{"compound": "Rb2PoBr6", "space_group": "I4/m, No. 87", "method": "r2SCAN0+SOC", "calculated lowest direct band-gap energy E_dir [eV]": 3.587}
{"compound": "RhCuAl4", "space_group": "P4/mcc", "method": "LDA", "D(E) averaged from about 0.4 eV below to about 0.4 eV above E_F [states/eV per atom]": 0.398}
{"compound": "HfGeO4", "space_group": "I41/amd", "method": "r²SCAN", "remark": "doubtful: two programs disagree under PBEsol", "extraordinary minus ordinary refractive index": 0.104}
{"compound": "Y-Pt-Cu compound Y2Pt3Cu", "space_group": "R-3m, No. 166", "system": "lattice parameters set to Y2Ru3Cu values", "method": "r²SCAN", "phonon-limited in-plane resistivity ρ_ab at 300 K [μΩ·cm]": 45.90, "c-axis electron-phonon resistivity at 300 K [μΩ·cm]": 22.71, "electron-phonon coupling strength λ": 0.482, "mean free path l_e of conduction electrons at 300 K [nm]": 4.116}
{"compound": "antifluorite Mg2Ge", "measured": "band gap 0.55 eV (cubic)", "method": "HSE06", "calculated band gap [eV]": 0.52}
{"compound": "silver copper sulfide AgCuS", "space_group": "Cmcm, No. 63", "measured": "a = 4.06, b = 6.66, c = 7.99 Å (diffraction, on the paper's own axes), density 6.26 g/cm³ (stromeyerite)", "method": "r²SCAN", "unit-cell edge length a [Å]": 3.930, "lattice parameter b [Å]": 6.766, "c lattice constant [Å]": 8.271, "mass density [g/cm3]": 6.145, "mean nearest-neighbor separation [Å]": 2.319}
{"compound": "Hf-Ti-Mn-Al compound Hf2TiMnAl3", "space_group": "P6mm, No. 183", "method": "r²SCAN", "remark": "doubtful", "D(E) averaged from about 0.4 eV below to about 0.4 eV above E_F [states/eV per atom]": 0.537, "spin polarization around the Fermi energy [%]": 31.43, "highest Gamma-point phonon wavenumber of the calculated cell [cm⁻¹]": 475.6, "largest local spin magnetic moment μ_spin [μ_B]": 3.417, "energy of mixing ΔE_mix (reference states: Hf2Ti2Al3 and Hf2Mn2Al3, both in space group P6/mmm) [meV atom⁻¹]": -12.30}
{"compound": "HfTi3P2", "space_group": "I4mm", "method": "TM", "remark": "doubtful: it includes the strain energy of another functional's geometry", "heat of formation [eV atom⁻¹]": -1.15}